SCAN run on NiIrPt₄Al₈ (space group No. 10) finished: calculated band gap = 0.00 eV
hybrid DFT (HSE06) run on ErAlB₂O₆ (space group No. 148) finished: largest spin moment on one atom = 2.952 μB
TASK run on Xe (xenon) (space group No. 194) finished: calculated band gap = 10.03 eV [measured: Xe (Fm-3m): optical gap 8.37 eV (n=1 exciton in vacuum-ultraviolet absorption)]
DFT-PBEsol run on MnRhCoSi (space group No. 216), -2% biaxial strain parallel to (001) finished: density = 8.634 g/cm³, mean distance to the nearest neighbour = 2.483 Å, shortest distance from Si to its first shell of neighbours = 2.483 Å, longest distance from Si to its first shell of neighbours = 2.483 Å, strain normal to the (001) plane = 2.611 %
LMBJ run on AgBC₄P₄ (space group No. 215) finished: calculated band gap = 3.57 eV
RPA@r2SCAN run on OF2 (space group P42/mnm) finished: energy relative to the Pnma structure = 718.6 meV/atom
vdW-DF3-opt2 run on C12H12Cl4AuN2 (space group P-1), at 2 GPa finished: density of states within about 0.4 eV of the Fermi level = 0.111 states/eV per atom
DFT-PBEsol run on MgCd₂Hg₂Te₅ (space group No. 160) finished: volume = 34.2 Å³/atom
DFT (r2SCAN) run on Cd₃MgS₂Se₂ (space group No. 65), -0.5% [010] uniaxial strain finished: longest distance from Mg to its first shell of neighbours = 2.748 Å, mean transverse strain = 0.143 %
DFT (r2SCAN) run on TaW4Co4 (space group I4/mmm), on the lattice of TaW4Mo4 finished: magnetic moment = 0.90 μB/atom
SevenNet-0+D3(BJ) (machine-learned potential) run on Zn₂AlNO₂ (space group No. 36) finished: bulk modulus = 151 GPa
PBEsol+DMFT run on B2 CoFe, +4.5% biaxial strain parallel to (110) finished: largest lasting moment of a d shell in the paramagnet = 2.414 μB, largest instantaneous moment of a d shell = 2.682 μB
MACE-MPA-0+D3(BJ) (machine-learned potential) run on Mg4PbSiO8 (space group P3m1) finished: volume = 11.7 Å³/atom
TASK run on HfCo₂Ni₂In₃ (space group No. 115) finished: density of states within about 0.2 eV of the Fermi level = 0.225 states/eV per atom, spin polarisation near the Fermi level = 2.74 %, largest spin moment on one atom = 1.585 μB
DFT-PBEsol run on Ba₃Ge₄ (space group No. 65), -1% biaxial strain parallel to (001) finished: energy relative to the unstrained cell = 1.124 meV/atom, mean in-plane stress, positive in tension = -0.651 GPa
TM run on As₂SSe₂ (space group No. 166), -1.2% [112̄0] uniaxial strain (remark: doubtful) finished: hole mass (harmonic mean over directions) = 0.376 m_e